DFT results

HSE06+D3 predicts that C$_{18}$H$_{10}$Cl$_{2}$O$_{2}$S$_{2}$ (P$\bar{1}$) has a largest O–ligand distance in the first coordination shell of 1.224 Å.
PBEsol gives Fe$_{5}$Pt$_{2}$PdNi$_{2}$ (P4/mmm) (-2.4% biaxial strain parallel to (100)) (remark: doubtful) an E$_{strain}$ of 20.42 meV per atom.
HSE06 predicts that Ti4FeZn (P4/mmm) has an average DOS within approximately ±0.2 eV of the Fermi level of 0.468 states/eV per atom.
r2SCAN+D3(BJ) gives Sc$_{4}$ZrLi$_{5}$ (P4/mmm) an average DOS within approximately ±0.2 eV of the Fermi level of 1.155 states/eV per atom.
r²SCAN predicts that HfPd$_{5}$ (Cmmm) has an average DOS within approximately ±0.2 eV of the Fermi level of 0.350 states/eV per atom.
r²SCAN gives LiNbIrAl (P$\bar{4}$3m) a volume of 14.3 Å3/atom.
PBEsol predicts that ZnSe (P6$_{3}$/mmc) has a volume of 18.5 Å3/atom. In experiments on ZnSe (F-43m), the volume is 22.55 Å³/atom (diffraction).
PET-OMAD-S (machine-learned potential) predicts that In$_{2}$AlAs$_{3}$ (P$\bar{3}$m1) has a Hill-averaged shear modulus G$_{H}$ of 28.27 GPa, an E$_{VRH}$ of 74.61 GPa, a VRH Poisson's ratio of 0.320, a longitudinal sound speed in the polycrystalline material of 4.105 km/s, a v$_{t}$ (polycrystal) of 2.114 km/s and a θ$_{D}$ from the mean sound velocity of 255.2 K.
HSE06 predicts that SnNi$_{3}$ (I4/mmm) has an average DOS within approximately ±0.2 eV of the Fermi level of 0.455 states/eV per atom.
TM predicts that Nb$_{3}$Co$_{2}$NiSi$_{3}$ (P3m1) has an average DOS within approximately ±0.2 eV of the Fermi level of 0.436 states/eV per atom.
rVV10 predicts that C$_{10}$H$_{6}$Cl$_{2}$N$_{2}$O$_{4}$ (P$\bar{1}$) (-2% biaxial strain parallel to (001)) has a volume of 11.2 Å3/atom. Measurements on unstrained C10H6Cl2N2O4 (P-1) find a volume of 11.90 Å³/atom (150 K, diffraction).
PBE+U gives Eu$_{5}$W$_{2}$B$_{6}$ (R$\bar{3}$m) a volume of 19.6 Å3/atom.